DFT results

Pt₄ZrSe₁₀ (P3̄m1, No. 164) by LDA (remark: doubtful: it includes the strain energy of another functional's geometry) => formation energy -0.60 eV/atom
ordered W₀.₅Mo₀.₅S₂ (P6̄m2, No. 187), +0.75% (0001) biaxial strain by PBE+D3(BJ) (remark: without LO-TO splitting) => ω_max(Γ) 463 cm⁻¹
hcp ruthenium, at 4 gigapascals by rSCAN => V/N 13.3 Å³ per atom [experimental value: Ru (P63/mmc) at ambient pressure: volume = 13.55 Å³/atom (diffraction)]
AuGa3 (Amm2) by r²SCAN (remark: doubtful: it includes the strain energy of another functional's geometry) => formation energy 0.00 eV/atom